Calculated properties

According to OFR2, gold (Au) (+1.5% uniaxial strain along [001]) has an electronic density of states near the Fermi level (within about 0.2 eV) of 0.282 states/eV per atom, a mean carrier speed at the Fermi energy of 13.59 10⁵ m/s, a ħω_p (directional average) of 8.976 eV, a free-carrier plasma energy in the ab plane of 8.975 eV, a c-axis Drude plasma frequency of 8.979 eV and a ρ_0λ averaged over transport directions of 8.404 10⁻¹⁶ Ω m². In the lab, unstrained Au (Fm-3m) shows a plasma energy of 9.01 eV (unscreened Drude value), a plasma energy of 9.03 eV (Drude fit by eye to infrared optical constants) and a plasma energy of 9.02 eV (Drude fit to measurements, epsilon infinity taken as 1).

According to HSE06+D3(BJ), sulfur(VI) oxide (SO3) (P2_1/c) (remark: without LO-TO splitting) has a maximum zone-center phonon frequency (no LO-TO splitting) of 1563 cm^-1.

According to r2SCAN, the Ta-W compound Ta5W (Cmmm) has a ρ(300 K) of 16.5 micro-ohm cm.

According to vdW-DF2, ordered LiMg0.5Zn0.5H3 (R3) has a reciprocal of the direction-averaged inverse hole effective mass of 2.518 m0 and a maximum phonon frequency at Γ (simulation cell) of 1455 cm^-1.

At the MACE-MPA-0 (machine-learned potential) level, LiAg5Sb2O8 (P-4) (remark: doubtful: the cell and its end members may not have kept one structure) shows an energy relative to the composition-weighted average of Ag3SbO4 and Li3SbO4 in their P-43n forms of -2.207 meV/atom.

According to PET-OMAD-S (machine-learned potential), the Sr-Ca-Au-Bi compound SrCaAuBi (F-43m) has a G_H of 20.18 GPa, a polycrystalline Young's modulus (Hill) of 52.27 GPa, a single-crystal elastic constant C11 of 83.36 GPa, a single-crystal elastic constant C12 of 22.02 GPa, a single-crystal elastic constant C44 of 15.16 GPa and a polycrystalline Poisson's ratio ν (Hill average) of 0.295.

At the PBEsol level, ordered Ga0.2Al0.8P (I-4m2) shows a reciprocal of the direction-averaged inverse hole effective mass of 0.318 m0, a G_H of 47.11 GPa, a polycrystalline Young's modulus (Hill) of 119.6 GPa, a single-crystal elastic constant C11 of 158.7 GPa and a single-crystal elastic constant C12 of 35.92 GPa.

At the PBEsol level, the Mg-Y-Au-Ga compound MgYAu2Ga2 (P-3m1) shows a bulk modulus of 93 GPa.

At the SevenNet-l3i5 (machine-learned potential) level, the Ti-Fe-Ga compound Ti3Fe2Ga3 (P-62m) shows a formation energy from the elements of -0.55 eV atom⁻¹.

According to HSE06, Fe2Co2Al (R-3m) (remark: without LO-TO splitting) has a maximum zone-center phonon frequency (no LO-TO splitting) of 335 cm^-1.

According to PET-MAD-S 1.6 (machine-learned potential), HfZrCS (P6_3mc) has a formation energy from the elements of -1.57 eV atom⁻¹.

At the PBEsol level, V8N (vanadium nitride) (Fm-3m) (remark: without LO-TO splitting) shows a maximum zone-center phonon frequency (no LO-TO splitting) of 668 cm^-1.

According to PBEsol, Al4TiGeO10 (Amm2) has a reciprocal of the direction-averaged inverse hole effective mass of 1.274 m0, a G_H of 99.38 GPa, a polycrystalline Young's modulus (Hill) of 255.5 GPa, a polycrystalline Poisson's ratio ν (Hill average) of 0.285 and a longitudinal sound velocity v_l (polycrystalline) of 9.088 km/s.

According to G0W0+BSE, calcium metatantalate (CaTa2O6) (C2/m) has a binding energy E_b of the lowest-energy direct exciton of 1.047 eV, an energy of the first bright exciton of 5.490 eV and a n(589 nm) with excitonic effects of 2.006.

At the r²SCAN+rVV10 level, vanadium(IV) sulfide (VS2) (Pa-3) shows a largest single-site spin moment (m_max) of 2.455 μB.

At the r2SCAN level, titanium(III) nitride (TiN) (+1% biaxial strain in the (001) plane) shows a density of 5.335 g/cm³, a ⟨d_NN⟩ of 2.108 Å, a shortest Ti–neighbor distance in the first coordination shell of 2.108 Å, a longest Ti–X distance (X = first-shell neighbor) of 2.137 Å and an out-of-plane strain normal to (001) of -0.397 %. Experiment gives unstrained TiN (Fm-3m) a density of 5.43 g/cm³ (theoretical density).